GGA-PBEsol run on ScAl2GaO6 (R3) (remark: without LO-TO splitting) finished: highest Γ-point phonon frequency = 685 cm^-1
LDA (VWN) run on TiRu (Pm-3m), on the lattice of TiFe finished: density of states N(E) averaged over approximately E_F ± 0.2 eV = 0.268 states/eV per atom, ⟨v_F⟩ = 7.613 10⁵ m/s
MACE-MPA-0+D3(BJ) (machine-learned potential) run on Ga4AsSb3 (R3m, no. 160), +4.5% (0001) biaxial strain finished: E(ε) − E(0) = 37.13 meV/atom, mean biaxial stress (tension positive) = 4.541 GPa
HSE06@PBE run on WSeS (Cm, no. 8), -2% (001) biaxial strain finished: calculated smallest direct gap = 2.286 eV [experiment: WSeS (alloy, P63/mmc): optical gap = 1.77 eV (1 layer, micro-photoluminescence peak)]
HSE06@PBE run on Cs3BrI2 (P4/mmm, no. 123) finished: calculated VBM–CBM gap = 4.87 eV
HSEsol run on tetragonal PbTiO3 (P4mm), +1.6% uniaxial strain along [110], other dimensions held finished: calculated smallest direct gap = 3.494 eV
GGA-PBE run on Co2Mo (P6_3/mmc, no. 194), lattice fixed to that of TaCo2 finished: total magnetic moment per atom = 0.97 μB per atom
HSE06@PBE run on CdZnSeTe (R3m), +0.5% uniaxial strain along [1-100] finished: calculated smallest direct gap = 1.512 eV
PBE+D3 run on InTe (C2/m), -1.5% biaxial strain in the (001) plane (remark: doubtful: it relaxed to a cell whose proportions differ from the given one's by over 8%) finished: volume = 33.3 Å^3/atom [experiment: unstrained InTe (Fm-3m): volume = 29.22 Å³/atom (diffraction)]
PET-MAD-S 1.6 (machine-learned potential) run on HgCu2SiS4 (I-4, no. 82) finished: elastic constant C44 = 34.28 GPa
HSE03 run on SbVO4 (Cmmm, no. 65) finished: largest local spin magnetic moment μ_spin = 1.515 μ_B
WC run on CsKClI (P4/mmm, no. 123), at 0.5 GPa (remark: doubtful) finished: hole effective mass (harmonic mean over directions) = 0.913 m_e
GGA-PBEsol run on In2GaAlN4 (P3m1), +0.8% biaxial strain in the (0001) plane finished: calculated smallest direct gap = 0.488 eV
r²SCAN run on TiTaC (P3m1, no. 156) finished: volume = 13.4 Å^3/atom
HSE06@PBE run on Pb2HfSnO6 (Pmm2), -2% biaxial strain in the (010) plane finished: calculated VBM–CBM gap = 3.96 eV
GGA-PBEsol run on Sb2SeTe2, freestanding sheet, +3% uniaxial strain along the shortest lattice vector finished: hole effective mass (harmonic mean over directions) = 0.396 m_e